Calculated properties

Cd2MgO3 (space group Cmc2_1, #36), (1 0 0) face, 10.5 Å film by r²SCAN -> IP 6.01 eV
Ti2Ge (space group P6_3/mmc, #194), (10-10) face, 11.6 Å film by r²SCAN+D3(BJ)+SOC -> work function φ 4.13 eV
BaVS3 (space group Cmc21) by PBEsol+DMFT -> largest paramagnetic-state d-shell local moment at long times 0.716 Bohr magnetons, largest instantaneous d-shell magnetic moment 1.842 Bohr magnetons, m*/m_band 1.687
ZrTiPdIn (space group P4mm), (110) surface, 8.5 Å film by rev-vdW-DF2 -> calculated energy gap 0.00 eV
Ta2VO6 (space group P42/mnm), Ru substituting for V, 1 in 4 by r²SCAN (remark: not the ground state) -> a 4.793 Å, unit-cell parameter c 9.035 Å, doped-site bond distance d_avg, averaged over the 6 nearest neighbours 2.103 Å, lattice volume change on a per-atom basis 0.052 %
ordered Mg0.4Cd0.6Te (space group Imm2, #44), (1 0 0) face, 6.9 Å film by HISS -> calculated energy gap 2.97 eV; vs measured: Mg0.4Cd0.6Te (alloy, F-43m): band gap = 2.35 eV (film, 5 K)
BeAg2Cl4 (space group I-42m) by r²SCAN -> B0 19 GPa
SrCaInN (space group Cmcm) by r²SCAN+SOC -> mean density of states in a window of roughly ±0.2 eV centred on EF 0.300 states/eV per atom